Computed values

TaNb (P4/nmm), Hf substituting for Ta (next to 4 Nb and 4 Ta), 25% Hf
functional: SCAN
DOS near E_F (about ±0.4 eV): 1.395 states/eV per atom

Sc3In2GaN6 (C2/m)
functional: MACE-MPA-0+D3(BJ) (machine-learned potential)
mean atomic volume: 11.5 A^3/atom

monoclinic ordered Sn0.5Ge0.5O2 (P2_1/c), In_Sn, 25% In substitution
functional: GGA-PBE
remark: doubtful
M_tot per cell: 0.141 μ_B
maximum local spin moment: 0.029 μ_B

rock-salt zirconium nitride, H_i^{0}, 54-atom supercell
functional: RPBE
DOS near E_F (about ±0.4 eV): 0.314 states/eV per atom

CoCuSn2 (P-3m1), neutral Co vacancy, 36-atom cell, from the pure elements
functional: GGA-PBEsol
formation energy: 0.36 eV

TaCu (R-3m), (11-20) surface, 8.4 Å film
functional: WC
remark: doubtful: it includes the strain energy of another functional's geometry
surface energy: 2.37 J m⁻²

2H-germanium(0001) surface, 16.7-Å-thick slab passivated with hydrogen
functional: GGA-PBE
centre-to-centre vertical distance between the film's highest and lowest atoms other than hydrogen: 14.10 Å
shortest distance between non-H atoms: 2.476 Å

PdPtSe4 (P21/c)
functional: GGA-PBEsol
crystallographic density D_x: 8.867 g/cm3
average distance from each atom to its closest neighbor: 2.536 Å
lattice constant a: 6.144 Å
lattice parameter b: 6.137 Å
lattice constant c: 6.134 Å
angle between the a and c axes of the conventional cell: 90.59 °

orthorhombic ordered PdGe0.5Si0.5 (Pmn2_1)
functional: SevenNet-0 (machine-learned potential)
E_form: -0.52 eV/atom

monoclinic Hf5C2N3 (C2/m), O_N (site 2 of 2), sublattice concentration 1/9
functional: GGA-PBEsol
remark: doubtful: it includes the strain energy of another functional's geometry
energy of substitution: -1.15 eV

Mo2S2SeTe (P3m1), Bi substituting for Te, 1 in 4
functional: vdW-DF-C09
energy of substitution: 1.17 eV

orthorhombic Mg2ZnO3(001) surface (Immm), 13.6 Å slab
functional: GGA-PBE
electron affinity (EA): 2.94 eV

alpha-LiSiNO(100) surface, 13.1 Å slab
functional: r²SCAN
VBM depth below vacuum: 6.18 eV

monoclinic Sc2InN3 (C2/m), Sc_In^{0}, 24-atom supercell
functional: HSE
calculated largest spacing between adjacent energy levels near the Fermi level: 1.942 eV
calculated highest occupied to lowest unoccupied eigenvalue gap: 1.942 eV

monoclinic In3Al3AsPSb4 (Cm)
functional: PET-OMat-S (machine-learned potential)
E_form: -0.14 eV/atom

trigonal HfTaSe4 (P-3m1), S_Se (next to 3 Hf), sublattice concentration 1/16
functional: r2SCAN+D3(BJ)
DOS near E_F (about ±0.4 eV): 0.324 states/eV per atom

Al3As2Sb (P3m1), (11-20) surface, 10.3 Å film
functional: vdW-DF2
electron affinity (EA): 4.31 eV

rhombohedral ordered Hf0.5Zr0.5 (R-3m)
functional: GGA-PBEsol
DOS near E_F (about ±0.2 eV): 1.534 states/eV per atom
average band velocity magnitude at E_F: 4.426 10⁵ m/s

orthorhombic Pb3HgSeTe3(010) surface (Amm2), 6.1 Å slab
functional: GGA-PBE
VBM depth below vacuum: 4.39 eV

monoclinic Ga2AlNAs2 (Pm), V_Al^{0} (next to 4 As), 24 atoms per supercell, pure elements as reference
functional: r²SCAN
formation energy: 2.87 eV

cubic ordered HgSe0.75S0.25 (P-43m)
functional: GGA-PBEsol
mean atomic volume: 28.0 A^3/atom

trigonal HfTaNb2N4 (P3m1), V_Nb^{0} (site 2 of 2), 32 atoms per supercell, pure elements as reference
functional: r²SCAN
formation energy: 2.79 eV

ordered BiSbSe0.5S0.5Te2, Pb_Sb (site 2 of 2) in a sheet, sublattice concentration 1/4
functional: GGA-PBEsol
remark: doubtful: it includes the strain energy of another functional's geometry
energy of substitution: 0.16 eV

SiGe (I212121), In substituting for Si (site 2 of 2), 1 in 16
functional: WC
remark: doubtful: it includes the strain energy of another functional's geometry
energy of substitution: 0.94 eV

wurtzite aluminum nitride(10-10) surface, 16.2 Å slab
functional: revTPSS
electron affinity (EA): 2.75 eV
lab value: AlN (wurtzite, P63mc): electron affinity = 1.9 eV (298 K)

trigonal ordered Sn0.5Si0.5C (P3m1), Ta_Sn (site 2 of 3), sublattice concentration 1/9
functional: GGA-PBE
lattice constant a: 3.334 Å
lattice constant c: 16.54 Å
average distance from the impurity site to the 4 nearest atoms: 2.066 Å
relative change in mean atomic volume: -0.698 %

zinc-blende gallium phosphide(110) surface, 9.7 Å slab
functional: GGA-PBE
VBM depth below vacuum: 5.33 eV
lab value: ionisation energy = 6.01 eV ((110) face)

hexagonal PbZnSSe(10-10) surface (P6_3mc), 10.2 Å slab
functional: SCAN
electron affinity (EA): 4.13 eV

ZrCl3 (P63/mcm), Ti substituting for Zr, 25% Ti
functional: PBE+D3(BJ)
lattice constant a: 6.305 Å
lattice constant c: 5.948 Å
average distance from the impurity site to the 6 nearest atoms: 2.462 Å
relative change in mean atomic volume: -1.804 %

fcc iridium(001) surface (Fm-3m), 3.8 Å slab
functional: optB86b-vdW
work function: 5.93 eV
lab value: work function = 5.67 eV (fcc, single crystal, (001) face)

spinel MgGa2O4 (Fd-3m)
functional: PBE+D3
remark: doubtful: it includes the strain energy of another functional's geometry
E_form: -2.22 eV/atom

BaSrCd4P4 (C2/m), neutral Cu interstitial, 30-atom cell, from the pure elements
functional: PBE+D3(BJ)
remark: doubtful: it includes the strain energy of another functional's geometry
formation energy: 1.71 eV